First-principles data

Compound & Symmetry & System & Functional & Remark & Formation energy from the elements [eV per atom] & experiment \\
\hline
Cu₂B₂SSe₃ & C2, #5 & ordering with C2 symmetry, 42% of pairs unlike & MACE-MPA-0+D3(BJ) (machine-learned potential) & - & -0.19 & - \\
Co₂PtCu₄ & Imm2, #44 & - & r2SCAN meta-GGA & - & 0.05 & - \\
GaAl₄BAs₆ & P3m1, #156 & - & PET-OMAD-S (machine-learned potential) & - & -0.23 & - \\
AgBiTe2 & R-3m & started as P-3m1 & RPA@r²SCAN & doubtful: it includes the strain energy of another functional's geometry & -0.15 & - \\
MoZn2 & Cmcm & - & N12 & - & 0.13 & - \\
Ba₂Pd₆GeAs & R3̄m, #166 & - & MS-B86bl & doubtful: it includes the strain energy of another functional's geometry & -0.67 & - \\
LiIr₂AuO₆ & R3, #146 & - & DFT (PBEsol) & - & -0.68 & - \\
AsS₃F & Pc, #7 & - & PET-MAD-S 1.6+D3(BJ) (machine-learned potential) & - & -0.50 & - \\
CaAu4Bi2 & R-3m & - & DFT (PBEsol) & - & -0.19 & - \\
Ga₇NP₆ & R3m, #160 & - & r2SCAN meta-GGA & - & -0.42 & - \\
TiIr & Pm-3m & - & r2SCAN meta-GGA & - & -0.86 & - \\
IrGe & P63mc & - & DFT (PBEsol) & - & 0.32 & IrGe (Pnma): formation enthalpy = -66.21 kJ/mol (direct synthesis calorimetry) \\